tetragonal CrB, (110) slab, 6.1 Å slab by PBEsol (remark: doubtful) => work function 5.11 eV [observed: CrB (Cmcm): work function = 3.03 eV (298 K)]
CdTiCl6 (C2) by PBE+D3(BJ) => lattice constant a 6.389 Å, lattice constant b 11.05 Å, lattice constant c 6.179 Å, density 3.032 g/cm³, mean distance to the nearest neighbour 2.391 Å, β of the conventional cell 110.5 °
Sc<sub>3</sub>Ga<sub>2</sub>AlN<sub>6</sub> (Cm) by PBEsol => mean distance from Ga to its 4 nearest neighbours 1.971 Å
t-barium tetrafluorostannate, sheet, 1 ML by PBE+D3(BJ) => cleavage energy 0.27 J/m²
ferroelectric LiTaO3 (R3c), neutral O vacancy, 40-atom cell by PBEsol => mean outward shift of the defect site's first shell of neighbours 0.024 Å, largest shift of a host atom 0.113 Å
pyrite PdSe<sub>2</sub>, Cu substituting for Pd (Cu<sub>Pd</sub>), substituted fraction x = 1/8 by PBEsol => density of states within about 0.4 eV of the Fermi level 0.561 states/eV per atom
V4Co3Ni5Sn4 (P-43m) by SCAN => density of states within about 0.4 eV of the Fermi level 0.814 states/eV per atom, spin polarisation near the Fermi level 45.77 %, largest spin moment on one atom 1.688 μB
ordered SnS<sub>1.5</sub>Se<sub>0.5</sub> (Imm2), P substituting for S (P<sub>S</sub>) (site 3 of 3), substituted fraction x = 1/12 by HSE06@PBE => calculated widest gap near the Fermi level 0.721 eV, calculated gap between filled and empty levels 0.721 eV, net spin moment of the cell 1 μB, largest spin moment on one atom 0.244 μB
rutile VO2 (P42/mnm), neutral V vacancy, 24-atom cell by PBEsol => density of states within about 0.4 eV of the Fermi level 0.325 states/eV per atom, spin polarisation near the Fermi level 51.84 %, net spin moment of the cell 2.928 μB, largest spin moment on one atom 0.643 μB
CoNiCu2 (Pmm2) by PBE => volume 11.4 Å³ per atom
Na<sub>2</sub>CdCl<sub>4</sub> (Pbam), (010) slab, 5.9 Å slab by PET-MAD-S 1.6 (machine-learned potential) => surface energy 0.27 J/m²
orthorhombic Bi<sub>2</sub>Se<sub>3</sub> (Pnma), (100) slab, 11.7 Å slab by HSE06@PBE => electron affinity 4.19 eV
Cd2HgZnS4 (P3m1), neutral Hg-on-Cd antisite (site 2 of 2), 32-atom cell by PBEsol => calculated widest gap near the Fermi level 0.444 eV, calculated gap between filled and empty levels 0.444 eV
PdCuSn<sub>2</sub> (Pnnm), (010) slab, 10.6 Å slab by PET-OMat-S (machine-learned potential) => surface energy 0.69 J/m²
monoclinic GeP, 2D form, 2L by PBE0@PBE => electron affinity 3.46 eV
SnSi2CGe2 (Imm2), (100) surface, 3.8 Å film by PBE => electron affinity 4.07 eV
WS<sub>2</sub> (P6<sub>3</sub>/mmc), 2D form, 3L by PBE+D3(BJ) => electron affinity 3.97 eV [observed: WS2 (R3m): electron affinity = 3.62 eV (film, 1 layer, inverse photoemission with UPS)]
Cu<sub>6</sub>Zn (C2/m), (100) slab, 5.1 Å slab by PBEsol+D3(BJ) => work function 4.43 eV
BiSb (P2/c), (001) slab, 6.4 Å slab by PET-MAD-S 1.6 (machine-learned potential) => surface energy 0.16 J/m²
Cu2InAlO4 (P-3m1), (10-10) surface, 8.1 Å film by r²SCAN+rVV10 => ionization potential 4.84 eV
tetragonal WSi<sub>2</sub>, (001) slab, 15.6 Å slab by revPBE (remark: doubtful: it includes the strain energy of another functional's geometry) => surface energy 2.41 J/m²
MgO (Pm-3n), (001) slab, 9.4 Å slab by MACE-MPA-0 (machine-learned potential) => surface energy 2.08 J/m² [observed: MgO (rock-salt, Fm-3m): surface energy = 1.2 J/m² ((001) face)]
ordered SnS<sub>0.5</sub>Se<sub>1.5</sub> (P2<sub>1</sub>/m) by r²SCAN+D3(BJ) => volume 25.5 Å³ per atom
NbWCN (P3m1), (11-20) surface, 4.4 Å film by r²SCAN+SOC (remark: doubtful: it includes the strain energy of another functional's geometry) => surface energy 3.47 J/m²